Measurements on KNbO3 (orthorhombic perovskite, Amm2) find a formation enthalpy of -1336 kJ/mol, or -2.769 eV/atom (powder, 298 K, oxide melt solution calorimetry with thermochemical cycle). MACE-MPA-0 (machine-learned potential) gives rhombohedral perovskite potassium niobium oxide (R3m starting geometry) an energy of formation of -2.60 eV/atom.
GGA-PBE gives orthorhombic ordered Zr₀.₂₅Ti₀.₇₅O₂ (C222) an energy of formation of -3.15 eV/atom.
DFT-LDA predicts that orthorhombic Pt₃Ni₂Ge₂Si₃ (Cmmm) (remark: doubtful: it includes the strain energy of another functional's geometry) has an energy of formation of -0.29 eV/atom.
vdW-DF2 predicts that cubic indium bismuthide (F-43m) has an energy of formation of -0.03 eV/atom.
SCAN gives TaNbGe4 (P2) (remark: doubtful: it includes the strain energy of another functional's geometry) an energy of formation of -0.32 eV/atom.
PET-MAD-S 1.6 (machine-learned potential) predicts that rhombohedral Ga₂Al₂SbAs₃ (R3m) has an energy of formation of -0.46 eV/atom.
Experiment gives In2Te3 (F-43m) a formation enthalpy of -191.7 kJ/mol. PET-OMat-S (machine-learned potential) gives monoclinic diindium tritelluride (C2/m) (remark: doubtful: it includes the strain energy of another functional's geometry) an energy of formation of -0.21 eV/atom.
GGA-PBE predicts that tetragonal HfSnSe₄ (I-4) has an energy of formation of -0.64 eV/atom.
r2SCAN meta-GGA predicts that monoclinic Ga₂Al₄PAs₅ (Cm) (remark: doubtful: it includes the strain energy of another functional's geometry) has an energy of formation of -0.58 eV/atom.
GGA-PBEsol predicts that orthorhombic CsLaSi₄ (Pmmm) has an energy of formation of -0.26 eV/atom.
rev-vdW-DF2 gives rhombohedral PbMgI₄ (R-3m) an energy of formation of -0.91 eV/atom.
GGA-PBE gives Fe₂AlO₄ spinel (Fd-3m) (remark: doubtful: it includes the strain energy of another functional's geometry) an energy of formation of -1.82 eV/atom.